When Mo3Ir (Pm-3n, cubic) is calculated with r2SCAN+DMFT at 600 K with a fixed double counting, paramagnetic, the charge gap of the paramagnetic DMFT solution is 0.0 eV, the mass enhancement m*/m from DFT+DMFT is 1.10, the linear specific-heat coefficient γ (DMFT, per f.u.) is 11.4 mJ/(mol K²), the instantaneous local moment from dynamical mean-field theory is 1.754 μ_B and the long-time local moment from DMFT is 0.11 μ_B. Measurements on it find a band gap of 0 eV (a metal, no gap).
We ran r2SCAN+DMFT at 600 K with a fixed double counting, paramagnetic on Ti5TaOs4 (P4/mmm, tetragonal) and found that its charge gap of the paramagnetic DMFT solution is 0.0 eV, its mass enhancement m*/m from DFT+DMFT is 1.06, its linear specific-heat coefficient γ (DMFT, per f.u.) is 10.2 mJ/(mol K²), its instantaneous local moment from dynamical mean-field theory is 1.559 μ_B and its long-time local moment from DMFT is 0.05 μ_B.
We ran PBEsol+DMFT at 600 K with a fixed double counting, paramagnetic on Fe11O12 (P-1, triclinic) (double counting: fixed, bands: pbesol, kelvin: 600) and found that its charge gap of the paramagnetic DMFT solution is 0.0 eV, its largest long-lived local moment along one axis in paramagnetic DMFT is 4.10 μ_B and its maximum instantaneous local moment along a single axis (DMFT) is 4.16 μ_B.
When ZrTiMo (Imma, orthorhombic) is calculated with PBEsol+DMFT at 600 K with a fixed double counting, paramagnetic, the charge gap of the paramagnetic DMFT solution is 0.0 eV, the mass enhancement m*/m from DFT+DMFT is 1.09, the linear specific-heat coefficient γ (DMFT, per f.u.) is 8.6 mJ/(mol K²), the instantaneous local moment from dynamical mean-field theory is 1.753 μ_B and the long-time local moment from DMFT is 0.13 μ_B.
When MgTi2O4 (P41212) (double counting: fixed, bands: r2scan, kelvin: 600) is calculated with r2SCAN+DMFT at 600 K with a fixed double counting, paramagnetic, the charge gap of the paramagnetic DMFT solution is 0.0 eV, the long-time local moment from DMFT is 0.43 μ_B and the instantaneous local moment from dynamical mean-field theory is 1.349 μ_B.
We ran r2SCAN+DMFT at 600 K with a fixed double counting, paramagnetic on V2ZnC (P63/mmc) and found that its charge gap of the paramagnetic DMFT solution is 0.0 eV, its mass enhancement m*/m from DFT+DMFT is 1.21, its linear specific-heat coefficient γ (DMFT, per f.u.) is 4.5 mJ/(mol K²), its maximum instantaneous local moment along a single axis (DMFT) is 1.79 μ_B and its largest long-lived local moment along one axis in paramagnetic DMFT is 0.10 μ_B.
We ran PBEsol+DMFT at 600 K with a fixed double counting, paramagnetic on HfV2Ga4 (I4/mmm, tetragonal) and found that its charge gap of the paramagnetic DMFT solution is 0.0 eV, its mass enhancement m*/m from DFT+DMFT is 1.27, its linear specific-heat coefficient γ (DMFT, per f.u.) is 7.1 mJ/(mol K²), its instantaneous local moment from dynamical mean-field theory is 1.912 μ_B and its long-time local moment from DMFT is 0.23 μ_B. Measurements on it find a band gap of 0 eV (a metal, no gap).
We ran r2SCAN+DMFT at 600 K with a fixed double counting, paramagnetic on ZrNb2C2 (C2/c, monoclinic) and found that its charge gap of the paramagnetic DMFT solution is 0.0 eV, its mass enhancement m*/m from DFT+DMFT is 1.06, its linear specific-heat coefficient γ (DMFT, per f.u.) is 5.8 mJ/(mol K²) and its instantaneous local moment from dynamical mean-field theory is 1.678 μ_B.
When CaCo2Si2 (I4/mmm, tetragonal) is calculated with r2SCAN+DMFT at 600 K with a fixed double counting, paramagnetic, the charge gap of the paramagnetic DMFT solution is 0.0 eV and the mass enhancement m*/m from DFT+DMFT is 1.17.
We ran PBEsol+DMFT at 600 K with a fixed double counting, paramagnetic on VMn2PdP2 (Pmc2_1, orthorhombic) and found that its charge gap of the paramagnetic DMFT solution is 0.0 eV, its maximum instantaneous local moment along a single axis (DMFT) is 3.52 μ_B and its long-time local moment from DMFT is 3.32 μ_B.
We ran PBEsol+DMFT at 600 K with a fixed double counting, paramagnetic on GdNi3Al9 (R32, rhombohedral) and found that its charge gap of the paramagnetic DMFT solution is 0.0 eV, its mass enhancement m*/m from DFT+DMFT is 1.05, its linear specific-heat coefficient γ (DMFT, per f.u.) is 6.1 mJ/(mol K²), its maximum instantaneous local moment along a single axis (DMFT) is 0.96 μ_B and its largest long-lived local moment along one axis in paramagnetic DMFT is 0.00 μ_B.
We ran PBEsol+DMFT at 600 K with a fixed double counting, paramagnetic on NiCd (Fd-3m, cubic) and found that its charge gap of the paramagnetic DMFT solution is 0.0 eV, its mass enhancement m*/m from DFT+DMFT is 1.59, its linear specific-heat coefficient γ (DMFT, per f.u.) is 6.7 mJ/(mol K²), its maximum instantaneous local moment along a single axis (DMFT) is 0.97 μ_B and its largest long-lived local moment along one axis in paramagnetic DMFT is 0.19 μ_B.
We ran PBEsol+DMFT at 600 K with U = 7.7 eV and a fixed double counting, paramagnetic on CoNi (R-3m, rhombohedral) (u: 7.7, double counting: fixed, bands: pbesol, kelvin: 600) and found that its charge gap of the paramagnetic DMFT solution is 0.0 eV, its mass enhancement m*/m from DFT+DMFT is 2.36, its linear specific-heat coefficient γ (DMFT, per f.u.) is 36.9 mJ/(mol K²), its largest long-lived local moment along one axis in paramagnetic DMFT is 0.97 μ_B and its maximum instantaneous local moment along a single axis (DMFT) is 1.67 μ_B.
When CeVO3 (cerium(III) vanadium(III) oxide) (Pnma, orthorhombic) is calculated with PBEsol+DMFT at 600 K with no 4f levels on trivalent Ce, paramagnetic, the charge gap of the paramagnetic DMFT solution is 0.8 eV, the instantaneous local moment from dynamical mean-field theory is 2.132 μ_B and the long-time local moment from DMFT is 1.92 μ_B.
We ran PBEsol+DMFT at 600 K with a fixed double counting, paramagnetic on Co2TiGe (Fm-3m, cubic) and found that its charge gap of the paramagnetic DMFT solution is 0.0 eV, its mass enhancement m*/m from DFT+DMFT is 1.92, its linear specific-heat coefficient γ (DMFT, per f.u.) is 25.4 mJ/(mol K²), its maximum instantaneous local moment along a single axis (DMFT) is 1.57 μ_B and its largest long-lived local moment along one axis in paramagnetic DMFT is 0.50 μ_B.
When Mn3Pt5 (Cmmm, orthorhombic) is calculated with r2SCAN+DMFT at 600 K with a fixed double counting, paramagnetic, the charge gap of the paramagnetic DMFT solution is 0.0 eV, the maximum instantaneous local moment along a single axis (DMFT) is 4.04 μ_B and the largest long-lived local moment along one axis in paramagnetic DMFT is 3.90 μ_B.
We ran r2SCAN+DMFT at 600 K with a fixed double counting, paramagnetic on CaTb3Mn4O12 (Pm, monoclinic) (double counting: fixed, kelvin: 600) (remark: 4f levels left out; 4f moments left out) and found that its charge gap of the paramagnetic DMFT solution is 0.0 eV, its largest long-lived local moment along one axis in paramagnetic DMFT is 2.40 μ_B and its maximum instantaneous local moment along a single axis (DMFT) is 2.66 μ_B.
When ZrTiAs (I4/mmm, tetragonal) is calculated with PBEsol+DMFT at 600 K with a fixed double counting, paramagnetic, the charge gap of the paramagnetic DMFT solution is 0.0 eV, the mass enhancement m*/m from DFT+DMFT is 1.21, the linear specific-heat coefficient γ (DMFT, per f.u.) is 4.4 mJ/(mol K²), the maximum instantaneous local moment along a single axis (DMFT) is 1.65 μ_B and the largest long-lived local moment along one axis in paramagnetic DMFT is 0.20 μ_B.
We ran r2SCAN+DMFT at 600 K with U = 6 eV, J = 0.5 eV and a fixed double counting, paramagnetic on Mn2B3 (Cmcm, orthorhombic) (u: 6.0, j: 0.5, double counting: fixed, bands: r2scan, kelvin: 600) and found that its charge gap of the paramagnetic DMFT solution is 0.0 eV, its largest long-lived local moment along one axis in paramagnetic DMFT is 0.87 μ_B and its maximum instantaneous local moment along a single axis (DMFT) is 1.94 μ_B.
When Sr2NiZn (R3m, rhombohedral) (double counting: fixed, bands: r2scan, kelvin: 600) is calculated with r2SCAN+DMFT at 600 K with a fixed double counting, paramagnetic, the charge gap of the paramagnetic DMFT solution is 0.0 eV, the mass enhancement m*/m from DFT+DMFT is 1.04, the linear specific-heat coefficient γ (DMFT, per f.u.) is 5.7 mJ/(mol K²), the largest long-lived local moment along one axis in paramagnetic DMFT is 0.02 μ_B and the maximum instantaneous local moment along a single axis (DMFT) is 0.80 μ_B.
When MgTi2Ir3 (P4/mmm, tetragonal) is calculated with r2SCAN+DMFT at 600 K with a fixed double counting, paramagnetic, the charge gap of the paramagnetic DMFT solution is 0.0 eV, the mass enhancement m*/m from DFT+DMFT is 1.10, the linear specific-heat coefficient γ (DMFT, per f.u.) is 7.1 mJ/(mol K²), the maximum instantaneous local moment along a single axis (DMFT) is 1.53 μ_B and the largest long-lived local moment along one axis in paramagnetic DMFT is 0.10 μ_B.
When Rh2FeGa (I4/mmm, tetragonal) is calculated with PBEsol+DMFT at 600 K with a fixed double counting, paramagnetic, the charge gap of the paramagnetic DMFT solution is 0.0 eV, the maximum instantaneous local moment along a single axis (DMFT) is 3.10 μ_B and the largest long-lived local moment along one axis in paramagnetic DMFT is 2.98 μ_B.
When MgTiNi (P4/nmm, tetragonal) is calculated with r2SCAN+DMFT at 600 K with a fixed double counting, paramagnetic, the charge gap of the paramagnetic DMFT solution is 0.0 eV, the mass enhancement m*/m from DFT+DMFT is 1.20, the linear specific-heat coefficient γ (DMFT, per f.u.) is 6.8 mJ/(mol K²), the maximum instantaneous local moment along a single axis (DMFT) is 1.63 μ_B and the largest long-lived local moment along one axis in paramagnetic DMFT is 0.10 μ_B.
We ran PBEsol+DMFT at 600 K with a fixed double counting, paramagnetic on Pd4S (tetrapalladium sulfide) (P-42_1c, tetragonal) and found that its charge gap of the paramagnetic DMFT solution is 0.0 eV, its mass enhancement m*/m from DFT+DMFT is 1.09, its linear specific-heat coefficient γ (DMFT, per f.u.) is 6.3 mJ/(mol K²), its maximum instantaneous local moment along a single axis (DMFT) is 0.71 μ_B and its largest long-lived local moment along one axis in paramagnetic DMFT is 0.00 μ_B.
When Ni2CrS4 (Imma, orthorhombic) is calculated with PBEsol+DMFT at 600 K with a fixed double counting, paramagnetic, the charge gap of the paramagnetic DMFT solution is 0.0 eV, the maximum instantaneous local moment along a single axis (DMFT) is 3.16 μ_B and the largest long-lived local moment along one axis in paramagnetic DMFT is 2.86 μ_B.
When ZrFe4As2 (Pnnm) is calculated with PBEsol+DMFT at 600 K with a fixed double counting, paramagnetic, the charge gap of the paramagnetic DMFT solution is 0.0 eV, the mass enhancement m*/m from DFT+DMFT is 3.40, the linear specific-heat coefficient γ (DMFT, per f.u.) is 165.8 mJ/(mol K²), the maximum instantaneous local moment along a single axis (DMFT) is 2.22 μ_B and the largest long-lived local moment along one axis in paramagnetic DMFT is 1.60 μ_B.
We ran r2SCAN+DMFT at 600 K with a fixed double counting, paramagnetic on LaCoAs2 (P4/nmm, tetragonal) and found that its charge gap of the paramagnetic DMFT solution is 0.0 eV, its instantaneous local moment from dynamical mean-field theory is 1.49 μ_B and its long-time local moment from DMFT is 0.46 μ_B.
We ran PBEsol+DMFT at 600 K with a fixed double counting, paramagnetic on Ta3Co3C (Fd-3m) (double counting: fixed, kelvin: 600) and found that its charge gap of the paramagnetic DMFT solution is 0.0 eV, its mass enhancement m*/m from DFT+DMFT is 1.40, its linear specific-heat coefficient γ (DMFT, per f.u.) is 17.8 mJ/(mol K²), its largest long-lived local moment along one axis in paramagnetic DMFT is 0.30 μ_B and its maximum instantaneous local moment along a single axis (DMFT) is 1.50 μ_B.
We ran PBEsol+DMFT at 600 K with a fixed double counting, paramagnetic on NiIr2Se4 (C2/m, monoclinic) and found that its charge gap of the paramagnetic DMFT solution is 0.0 eV, its mass enhancement m*/m from DFT+DMFT is 1.61, its linear specific-heat coefficient γ (DMFT, per f.u.) is 20.5 mJ/(mol K²), its maximum instantaneous local moment along a single axis (DMFT) is 1.06 μ_B and its largest long-lived local moment along one axis in paramagnetic DMFT is 0.48 μ_B.
We ran PBEsol+DMFT at 600 K with a fixed double counting, paramagnetic on CoZnGa (Pmmm, orthorhombic) and found that its charge gap of the paramagnetic DMFT solution is 0.0 eV, its mass enhancement m*/m from DFT+DMFT is 1.32, its linear specific-heat coefficient γ (DMFT, per f.u.) is 4.0 mJ/(mol K²), its maximum instantaneous local moment along a single axis (DMFT) is 1.35 μ_B and its largest long-lived local moment along one axis in paramagnetic DMFT is 0.13 μ_B.
We ran PBEsol+DMFT at 600 K with a fixed double counting, paramagnetic on FeNi8 (I4/mmm, tetragonal) and found that its charge gap of the paramagnetic DMFT solution is 0.0 eV, its maximum instantaneous local moment along a single axis (DMFT) is 2.76 μ_B and its largest long-lived local moment along one axis in paramagnetic DMFT is 2.53 μ_B.
When pyrochlore Gd2Mo2O7 (u: 3.8, j: 0.0, double counting: following, bands: r2scan, kelvin: 600) is calculated with r2SCAN+DMFT at 600 K with U = 3.8 eV and J = 0 eV, paramagnetic, the charge gap of the paramagnetic DMFT solution is 0.0 eV, the largest long-lived local moment along one axis in paramagnetic DMFT is 0.47 μ_B and the maximum instantaneous local moment along a single axis (DMFT) is 1.26 μ_B.